Simulation summary

Formula; Symmetry; Case; Functional; Remark; Result; lab value
ω-WB₂; -; biaxially strained by -2.4% in the (101̄0) plane; r²SCAN; -; "density of states within about 0.4 eV of the Fermi level 0.239 states/eV per atom; energy relative to the unstrained cell 27.72 meV/atom; mean in-plane stress, positive in tension -20.71 GPa"; -
In₅AlSb₆; No. 8; -; r²SCAN; -; formation energy -0.24 eV per atom; -
Ir₂Ni₆GeSi₇; No. 6; biaxially strained by +1% in the (001) plane; GGA-PBEsol; -; volume 12.8 Å³ per atom; -
ZrS₂; -; two-dimensional crystal, ΔL/L_0 = +4.8% along the in-plane direction orthogonal to a shortest lattice vector, other dimensions clamped; GGA-PBEsol; -; ionization potential 6.39 eV; -
La₂Zr₂O₇ pyrochlore; -; -; GGA-PBEsol; -; volume 14.1 Å³ per atom; volume = 14.26 Å³/atom (diffraction)
In₂Al₃P₂As₃; No. 160; -; GGA-PBEsol; -; "lattice constant a 4.071 Å; lattice constant c 49.87 Å; density 4.157 g/cm³; mean distance to the nearest neighbour 2.439 Å; shortest distance from Al to its first shell of neighbours 2.357 Å; longest distance from Al to its first shell of neighbours 2.479 Å"; -
half-Heusler LiInSn; No. 216; -; GGA-PBE; -; "lattice constant a 6.778 Å; density 5.128 g/cm³; mean distance to the nearest neighbour 2.935 Å"; a = 6.676 Å (powder, diffraction)
Hg6SeTe5; Cm; -; r²SCAN; doubtful: it includes the strain energy of another functional's geometry; formation energy -0.23 eV per atom; -
NaScHf₂O₆; No. 121; -; CHGNet 0.3.0 (machine-learned potential); -; volume 12.5 Å³ per atom; -
InB₂N₃; No. 12; -; rev-vdW-DF2; -; "density 4.775 g/cm³; mean distance to the nearest neighbour 1.565 Å; lattice constant a 13.30 Å; lattice constant b 2.670 Å; lattice constant c 7.705 Å; β of the conventional cell 114.9 °"; -
MgCuP; No. 62; -; GGA-PBEsol; -; longest distance from P to its first shell of neighbours 2.743 Å; -
wurtzite GaAs; No. 186; -; GFN1-xTB (tight binding); -; "elastic constant C44 21.98 GPa; Poisson's ratio (Hill average) 0.275; Vickers hardness (empirical estimate) 4.322 GPa; longitudinal speed of sound in a polycrystal 4.296 km/s; transverse speed of sound in a polycrystal 2.395 km/s; elastic Debye temperature 275.0 K"; "GaAs (F-43m): Poisson's ratio = 0.24, longitudinal speed of sound = 5.24 km/s, transverse speed of sound = 3.35 km/s (300 K); GaAs (cubic, F-43m): Debye temperature = 344 K; GaAs (sphalerite, F-43m): Knoop hardness = 7.5 GPa (single crystal, 25 g load, varies with orientation)"
GaTe; -; sheet, +2.4% biaxial strain in its plane; LDA; -; ionization potential 5.39 eV; -
CaPbTe₂; No. 123; biaxially strained by +1.6% in the (001) plane; GGA-PBE; -; lowest optical phonon at the zone centre (negative if imaginary) 16.84 cm⁻¹; -
Ga₂PSb; No. 160; -; PET-MAD-S 1.6 (machine-learned potential); -; volume 24.4 Å³ per atom; -
Y₂Sc₂BN₅; No. 139; -; GGA-PBE; -; "density 4.627 g/cm³; mean distance to the nearest neighbour 1.939 Å; lattice constant a 3.431 Å; lattice constant c 21.25 Å; mean distance from the B site to its 6 nearest neighbours 2.114 Å"; -
RuMnCoSi; No. 216; -; r²SCAN; -; formation energy -0.48 eV per atom; -
Zr₂CS₂; No. 139; -; PET-MAD-S 1.6 (machine-learned potential); doubtful: it includes the strain energy of another functional's geometry; formation energy -0.98 eV per atom; -
A15 V₃Ga; -; under 16 GPa pressure; GGA-PBE; -; calculated band gap 0.00 eV; V3Ga (β, Cr3Si type, Pm-3n) at ambient pressure: band gap = 0 eV (a metal, no gap)
SiSn; P63mc; -; GGA-PBE; doubtful: it includes the strain energy of another functional's geometry; energy relative to the P3m1 structure -3.22 meV/atom; -
CdSnO3; R3c; -; GGA-PBEsol; -; mean electron effective mass 0.15 electron masses; -
In₃B₂P₂As₃; No. 160; -; GGA-PBEsol; -; formation energy 0.14 eV per atom; -
rutile SnO₂; No. 136; biaxially strained by -1% in the (001) plane; rigid-ion Morse (force field); -; lowest optical phonon at the zone centre (negative if imaginary) 161.0 cm⁻¹; -
LiAgPtSn; No. 216; -; MACE-MPA-0 (machine-learned potential); -; volume 17.2 Å³ per atom; -